crystal & space group & theory & result & observed \\
\hline
C$_{4}$P$_{2}$F$_{12}$ & P$\bar{1}$, triclinic & DD-r2SCANH & theoretical energy band gap 7.4 eV & - \\
IrHf$_{3}$N & Cmcm, orthorhombic & r²SCAN & net magnetic moment μ 0.0 μB/atom & - \\
Cd2P2Se6 & R-3 & HSE & theoretical energy band gap 2.1 eV & band gap 2.29 eV \\
ikunolite (Bi$_{4}$S$_{3}$) & - & r2SCAN+D4 & bulk modulus B 32 GPa & - \\